DFT results

Crystal, Space group, Method, Result, observed
ScFePt6, "P4/mmm, #123", r2SCAN, product of resistivity and electron mean free path along the least favourable axis 14.1 ×10⁻¹⁶ Ω m²; spin polarization of the current 12 %, -
Hf3VRh2, P4/mmm, r2SCAN+SOC, V orbital moment for magnetization along the c axis -0.101 μ_B; Rh orbital moment for magnetization along the c axis 0.001 μ_B; μ_orb of V (spins ∥ b) -0.098 μ_B; μ_orb of Rh (spins ∥ b) 0.004 μ_B, -
Rh2FeAl, "P4/mmm, #123", r2SCAN, mean atoms-in-molecules (AIM) charge on Rh -1.37 e; mean atoms-in-molecules (AIM) charge on Fe 0.71 e; mean atoms-in-molecules (AIM) charge on Al 2.02 e, -
Mn5Co6Ga, "Cmmm, #65", r2SCAN, μ0M 1.70 T; Fermi-level spin polarization 84 %, -
Mg14TiVO16, "P4/mmm, #123", r2SCAN+U, electric field gradient Vzz at Ti 5.37 ×10²¹ V/m²; asymmetry parameter of the electric field gradient at Ti 0.55; modulus of the titanium nuclear quadrupole coupling e²Qq/h 32.1 MHz; maximum titanium nuclear quadrupole resonance (NQR) frequency 6.65 MHz; electric field gradient Vzz at V -0.60 ×10²¹ V/m²; asymmetry parameter of the electric field gradient at V 0.03, -
TiCuSn, "P63/mmc, #194", r2SCAN, Drude plasma energy ħΩ_p 2.18 eV; root-mean-square Fermi velocity 2.95 ×10⁵ m/s; ρ0λ product 33.5 ×10⁻¹⁶ Ω m²; minimum plasma frequency 1.50 eV; maximum Drude plasma frequency 3.12 eV; figure of merit ρλ along the optimal transport axis 17.6 ×10⁻¹⁶ Ω m², -
AgGaTeS, "Cc, #9", GW (G0W0 from r2SCAN), calculated smallest direct gap 1.70 eV; quasi-particle pole strength at the valence band top 0.77; QP weight at the CBM 0.79; calculated fundamental gap including spin–orbit effects 1.65 eV; calculated spin-orbit-corrected direct band-gap energy 1.65 eV, -
Ca4Th3UN8, "R-3m, #166", r2SCAN, μ0M 0.075 T; Fermi-level spin polarization 60 %, -
Cd3O2S, "Cc, #9", r2SCAN, elastic tensor component C44 15.4 GPa; elastic tensor component C55 12.9 GPa; elastic tensor component C66 21.6 GPa; elastic tensor component C15 10.8 GPa; elastic tensor component C25 -8.0 GPa; elastic tensor component C35 -1.2 GPa, -
YCo2Ga5, "Immm, #71", r2SCAN, Drude plasma energy ħΩ_p 4.03 eV; root-mean-square Fermi velocity 4.52 ×10⁵ m/s; ρ0λ product 14.6 ×10⁻¹⁶ Ω m²; minimum plasma frequency 3.41 eV; maximum Drude plasma frequency 4.54 eV; figure of merit ρλ along the optimal transport axis 11.6 ×10⁻¹⁶ Ω m², -
Sr2In3Sn2, "C2/m, #12", r2SCAN, N(EF) including spin-orbit coupling 0.47 per eV per atom, -
MgSc2Se4, I-42d, r2SCAN, calculated smallest direct gap 1.35 eV, "MgSc2Se4 (Fd-3m): optical gap 2.3 eV (a weak edge, below a stronger one near 2.8 eV, at 295 K, from a Tauc plot of absorption, on a powder)"